Simulation summary

Y2NiSiS6 [P4/mmm]; GGA-PBE (remark: doubtful: it includes the strain energy of another functional's geometry); ΔH_f: -0.97 eV atom⁻¹
Sr2OF2 [Cmmm]; GGA-PBEsol; ΔH_f: -3.24 eV atom⁻¹
Si2GeO6 [C2]; GGA-PBE; frequency of the lowest Γ-point optical mode (negative values denote imaginary frequencies): 114.3 cm⁻¹
LaFeAl2O6 [Fm-3m]; r²SCAN (remark: not the ground state; doubtful: it includes the strain energy of another functional's geometry); ΔH_f: -2.73 eV atom⁻¹
rock-salt sodium bromide, at p = 1.5 GPa; GGA-PBEsol; effective mass of electrons: 0.30 m0
Sr2HfFeO6 [Fm-3m]; TPSS; calculated E_gap: 0.00 eV
HfTi3O8 [Pm], +2% biaxial strain in the (001) plane; GGA-PBEsol; harmonic mean of the directional hole effective masses: 2.148 m0; E(ε) − E(0): 1.752 meV/atom; average in-plane stress (tensile positive): 1.014 GPa
SnPb2S3 [Immm], (001) plane strained biaxially by +4.5%, remaining dimensions unchanged; HSE; calculated E_gap: 0.44 eV
zinc-blende GaAs [F-43m], +2% uniaxial strain along [111]; GGA-PBEsol; unit-cell edge length a: 5.686 Å; mass density: 5.229 g/cm³; average nearest-neighbor distance: 2.456 Å; shortest Ga–neighbor distance in the first coordination shell: 2.456 Å; maximum first-shell Ga–neighbour separation r_max: 2.480 Å; avg. transverse strain ε_T: -0.347 %; vs lab value: unstrained GaAs (F-43m): a = 5.653 Å (300 K); unstrained GaAs (cubic, F-43m): density 5.32 g/cm³ (298 K)
AlB3N4 [P3m1], -1% (11-20) biaxial strain; GFN1-xTB (tight binding) (remark: doubtful); harmonic mean of the directional hole effective masses: 2.454 m0
zinc-blende GaN [F-43m], at 4 GPa; GFN1-xTB (tight binding); average volume per atom: 12.4 A^3/atom; vs lab value: GaN (P63mc) at ambient pressure: volume 11.52 Å³/atom (diffraction)
CoSnN2 [P3m1]; GGA-PBE; average volume per atom: 13.0 A^3/atom